Calculated properties

Q: What does MACE-MPA-0 (machine-learned potential) give for Ni3Cu2Ga [Cmmm] (+1% uniaxial strain along [001])?
A: The energy relative to the unstrained structure is 0.298 meV atom⁻¹ and the uniaxial stress σ (positive in tension) is 0.829 GPa.

Task: estimate the r2SCAN result for MgCu2SiS2TeSe [Cc].
Answer: mean atomic volume 22 Å3/atom

Q: What does HSE06 give for Cd5BeS3Se3 [P3m1]?
A: The calculated band-gap energy is 1.8 eV.

Q: What does PBEsol give for Ta3Cu5 [P4/mmm]?
A: The density of states within about 0.2 eV of the Fermi energy is 0.794 states/eV per atom.

Task: estimate the PET-MAD-S 1.6 (machine-learned potential) result for CaAgGa3 [I-4m2].
Answer: formation enthalpy -0.4 eV atom⁻¹

Q: What does HSE06 give for Hf4CO [Cmmm] (remark: doubtful: it includes the strain energy of another functional's geometry)?
A: The energy difference ΔE with respect to the I41md ordered configuration is 5.554 meV atom⁻¹.

Q: What does PBEsol give for Y2Si2Se7 [C2/m]?
A: The direction-averaged hole mass m_h (harmonic mean) is 0.410 m₀, the Voigt–Reuss–Hill shear modulus is 17.00 GPa, the E_Hill is 44.68 GPa, the Voigt-Reuss-Hill Poisson ratio ν_VRH is 0.314 and the longitudinal acoustic velocity (polycrystalline average) is 3.804 km/s.

Task: estimate the r2SCAN result for Ni2Mo3O8 [P63mc] (remark: doubtful: this method may have relaxed the cell to another structure than the given one).
Answer: density of states within about 0.4 eV of the Fermi energy 0.261 states/eV per atom, near-E_F spin polarization -63.65 % and largest atomic spin magnetic moment 1.647 μB
As measured, it has an ordered moment of 1.47 μB (hexagonal, polar honeycomb M2Mo3O8 type, single crystal, for Ni, 2 K, single-crystal neutron diffraction).

Task: estimate the HSE06 result for Cd4MgHgBe2Te8 [Imm2] (+1.2% shear strain between [001] and [010]).
Answer: CBM effective mass 0.13 m₀

Q: What does rev-vdW-DF2 give for HfZrV2Se8 [P2/m] (at 2 GPa)?
A: The density of states within about 0.4 eV of the Fermi energy is 0.514 states/eV per atom, the near-E_F spin polarization is 51.90 % and the largest atomic spin magnetic moment is 1.180 μB.

Q: What does vdW-DF3-opt2 give for HgTeSe2 [C2/m]?
A: The mean atomic volume is 28 Å3/atom.

Q: What does TASK give for Sr2Ca2Sb2Se [I4/mmm] (on the lattice of Ba2Ca2Sb2Se)?
A: The direction-averaged hole mass m_h (harmonic mean) is 0.565 m₀.

Task: estimate the r2SCAN result for SrSb2Co2O7 [C2].
Answer: net magnetic moment μ 0.0 μB per atom

Task: estimate the PBEsol result for Sr2NiH4 [I4/mmm].
Answer: bulk elastic modulus 39 GPa

Q: What does PBEsol give for In7PAs4Sb2 [R3m] (+1.5% biaxial strain in the (10-10) plane)?
A: The calculated band-gap energy is 0.0 eV.

Q: What does LDA give for CuCo3Al2 [P4/mmm]?
A: The density of states within about 0.2 eV of the Fermi energy is 0.975 states/eV per atom, the near-E_F spin polarization is -45.75 %, the largest atomic spin magnetic moment is 0.396 μB, the magneto-crystalline anisotropy energy per atom (positive values indicate an easy axis) is -0.015 meV atom⁻¹, the volumetric magnetocrystalline anisotropy K_mc (positive for easy axis, negative for easy plane) is -0.228 MJ/m³ and the element-resolved orbital moment for the most magnetic element is 0.016 μB.

Task: estimate the PET-OMat-S (machine-learned potential) result for KCrOsO6 [P312].
Answer: mean atomic volume 16 Å3/atom

Task: estimate the AM05 result for Ru2ZnGa [I4/mmm] (remark: doubtful: it includes the strain energy of another functional's geometry).
Answer: formation enthalpy 0.0 eV atom⁻¹

Task: estimate the HSE12 result for NbI5 [P-1] (at 4 GPa).
Answer: calculated direct gap E_g,dir 1.236 eV

Task: estimate the r2SCAN result for CaLaAg2Pb2 [P-3m1].
Answer: density of states within about 0.2 eV of the Fermi energy 0.405 states/eV per atom

Q: What does LDA give for La3Sn4Ge2 [C2/m] (on the lattice of La3Al4Ge2)?
A: The density of states within about 0.2 eV of the Fermi energy is 0.565 states/eV per atom.

Task: estimate the PBEsol result for Ta4Fe2NiPdSn4 [I-4].
Answer: bulk elastic modulus 174 GPa

Task: estimate the PBEsol result for Zn2SbNi3O8 [R-3m] (remark: not the ground state).
Answer: formation enthalpy -1.2 eV atom⁻¹

Task: estimate the PBEsol result for LaZrPd6 [P4/mmm].
Answer: mean atomic volume 17 Å3/atom

Q: What does optB88-vdW give for Sr2Mo2CP2 [C2/m] (remark: doubtful: it includes the strain energy of another functional's geometry)?
A: The formation enthalpy is -0.7 eV atom⁻¹.

Task: estimate the rMS-RPBEl result for Ti3Co4Cu [R-3m].
Answer: mean atomic volume 12 Å3/atom

Q: What does r2SCAN give for Co3Si [Pm-3m] (no spin)?
A: The mean atomic volume is 10 Å3/atom.

Q: What does TM give for NbTe4 [P4/mcc]?
A: The formation enthalpy is -0.4 eV atom⁻¹.

Task: estimate the r2SCAN result for Ni2CoCuSn4 [P-3m1].
Answer: ρ_calc 8.584 g/cm³, mean nearest-neighbour distance 2.546 Å, a 3.988 Å, c-axis length 10.04 Å and average of the 8 shortest interatomic distances from the Co site 2.574 Å

Task: estimate the r2SCAN result for GaB4As3PSb [P1] (-1% biaxial strain in the (100) plane).
Answer: mean atomic volume 15 Å3/atom

Q: What does r2SCAN give for Ba2MnNbO6 [Fm-3m] (spins alternating (111) planes)?
A: The ρ_calc is 6.484 g/cm³ and the mean nearest-neighbour distance is 2.178 Å.

Q: What does PET-MAD-S 1.6 (machine-learned potential) give for MgAu2SnSe4 [I-4]?
A: The min. optical phonon freq. at Γ (imag. as negative) is -36.61 cm⁻¹.